Calculated properties

We ran PET-OMAD-S (machine-learned potential) on AuCu<sub>2</sub> (P-3m1) (-1% uniaxial strain along [0001]) and found that its energy relative to the unstrained structure is 0.692 meV per atom and its uniaxial stress (tension positive) is -1.629 GPa.
When Sr2PdMgO4 (P4/mmm) is calculated with LDA, the V/N is 16.7 Å^3/atom.
When Ru<sub>2</sub>Ni<sub>6</sub>GeSi<sub>3</sub> (Pm) is calculated with PBEsol, the electronic density of states near the Fermi level (within about 0.4 eV) is 0.631 states/eV per atom.
We ran LDA on B2 ScPt (Pm-3m) and found that its V/N is 16.9 Å^3/atom. In experiments on it, the volume is 17.48 Å³/atom (diffraction).
When Hg<sub>2</sub>Zn<sub>2</sub>TeSe<sub>3</sub> (Fmm2) is calculated with PBE (remark: without LO-TO splitting), the maximum zone-center phonon frequency (no LO-TO splitting) is 189 cm⁻¹.
We ran LDA on TiNbMo<sub>2</sub>N<sub>4</sub> (Cm) (at 1.5 GPa) and found that its electronic density of states near the Fermi level (within about 0.2 eV) is 0.447 states/eV per atom.
We ran SevenNet-l3i5+D3(BJ) (machine-learned potential) on Ba2Zr2Ti3O12 (R-3) (+1.5% uniaxial strain along [11-20]) and found that its energy relative to the unstrained structure is 1.598 meV per atom and its uniaxial stress (tension positive) is 2.664 GPa.
We ran PBE+D3(BJ) on V<sub>2</sub>TaMoS<sub>8</sub> (P-6m2) (+2.25% biaxial strain in the (0001) plane, other dimensions held) and found that its calculated band gap is 0.00 eV.